DFT results

* MgN2 (I4/mmm): PBEsol mean atomic volume 10 Å³ per atom
* orthorhombic tin monoselenide (Pnma): rev-vdW-DF2 mean atomic volume 27 Å³ per atom; vs experiment: SnSe (Fm-3m): volume 27.27 Å³/atom (diffraction)
* InGa2PSb2 (Imm2), +1.6% axial strain in the [100] direction: SevenNet-0 (machine-learned potential) mean atomic volume 29 Å³ per atom
* Ge7Se6Te (C2/m): MACE-MPA-0 (machine-learned potential) mean atomic volume 23 Å³ per atom